DFT results

We ran HSE06@PBE on TaNb2AsO10 [Pm] (under 4 GPa pressure) and found that its calculated band gap is 1.91 eV.
We ran PBE on Mg3ZnO4 [Pm-3m] and found that its calculated band gap is 2.12 eV.
We ran PBE on K2Ag2SeTe [P4mm] (uniaxial strain ∥ [001]: +0.8%) and found that its calculated band gap is 0.56 eV.
When PtNiSi [F-43m] (+3% (110) biaxial strain) is calculated with vdW-DF2, the calculated band gap is 0.00 eV. Experiment gives unstrained PtNiSi (P-62m) a band gap of 0 eV (metallic, no gap).
We ran HSE06 on Pb3ZrTi2O9 [Pm] (-1.5% strain along the [010] axis, no transverse cell relaxation) and found that its calculated band gap is 3.31 eV.
We ran r2SCAN+rVV10 on ZrSn3S3Se5 [P3m1] (on the lattice of TiSn3S3Se5) and found that its calculated band gap is 0.72 eV.
When a sheet of Cr4S3OBr4 (biaxial strain ε_∥ = +1%) is calculated with HSE03 (remark: doubtful: the step to a band edge, which was taken from another method's bands, may not hold here), the calculated band gap is 1.73 eV.
We ran PBE0@PBE on NaInF4 [R-3m] and found that its calculated band gap is 6.85 eV.
We ran B3PW91 on LiCuBr2 [P-4m2] (+1.5% biaxial strain in the (001) plane) and found that its calculated band gap is 2.98 eV.
We ran HSE06 on a sheet of germanium monoxide (GeO) and found that its calculated band gap is 3.32 eV.
When a sheet of Sb2SeTe2 is calculated with HSEsol, the calculated band gap is 1.12 eV.
When beta-brass (ZnCu) [Pm-3m] is calculated with LAK, the calculated band gap is 0.00 eV. As measured, it has a band gap of 0 eV (metallic, no gap).
We ran LDA on AlBP2 [P-3m1] (under 8 GPa pressure) and found that its calculated band gap is 0.00 eV.
When YAgSTe [Pmm2] (+2% (001) biaxial strain) is calculated with GW (G0W0 from PBEsol), the calculated band gap is 0.84 eV.
We ran LDA on TaWSSe3 [P3m1] and found that its calculated band gap is 0.00 eV.
We ran rev-vdW-DF2 on L12 LaPd3 [Pm-3m] and found that its calculated band gap is 0.00 eV. As measured, it has a band gap of 0 eV (a metal, no gap).
We ran LDA on YRu3Si2 [P6/mmm] (-1.5% biaxial strain in the (11-20) plane, other dimensions held) and found that its calculated band gap is 0.00 eV.
We ran GW (G0W0 from PBEsol) on Mg2AsI [R3m] (uniaxial strain ∥ [11-20]: +3%) and found that its calculated band gap is 1.45 eV.
When Ge2Si [P3m1] is calculated with PBE0, the calculated band gap is 1.47 eV.
When rock-salt SrSe [Fm-3m] (at 4 GPa) is calculated with GW (G0W0 from PBE), the calculated band gap is 3.36 eV. In the lab, SrSe (NaCl type, Fm-3m) at ambient pressure shows a band gap of 3.81 eV (single crystal, 2 K, indirect, X conduction band to Γ valence band).
When As2SiO5 [Cmc21] is calculated with PBE (remark: doubtful), the calculated band gap is 3.30 eV.
We ran HSE06 on 2H-LiNbS2 and found that its calculated band gap is 1.15 eV.
When CaF2-type nickel disilicide (uniaxial strain ∥ [110]: -0.75%) is calculated with PBEsol, the calculated band gap is 0.00 eV.
When ScInO3 [R32] is calculated with vdW-DF-cx, the calculated band gap is 2.90 eV.
We ran GW (G0W0 from PBE) on BaPbSn2O6 [Amm2] (+1.6% (001) biaxial strain) and found that its calculated band gap is 1.32 eV.
When magnesium germanium nitride (MgGeN2) [R3m] is calculated with AM05 (remark: doubtful: the gap is so narrow that the bands may be crossed or inverted), the calculated band gap is 0.06 eV. In experiments on MgGeN2 (Pna21), the band gap is 4.28 eV (film, optical transmittance).
We ran HSE06 on ScAuSn [F-43m] (on the lattice of LuAuSn) and found that its calculated band gap is 0.24 eV.
When Sn2Ge2SeTe3 [Pm] is calculated with GW (G0W0 from PBE), the calculated band gap is 0.30 eV.
We ran PBEsol on W2Mo3 [C2/m] (+0.75% uniaxial strain along [100]) and found that its calculated band gap is 0.00 eV.
We ran WC+SOC on NaTl2Bi [Fm-3m] and found that its calculated band gap is 0.00 eV.
We ran PBEsol on zinc-blende ZnS [F-43m] and found that its calculated band gap is 2.09 eV. Experimentally, it has a band gap of 3.7 eV (zinc blende).
We ran PBEsol on ZrWO5 [I4mm] and found that its calculated band gap is 1.33 eV.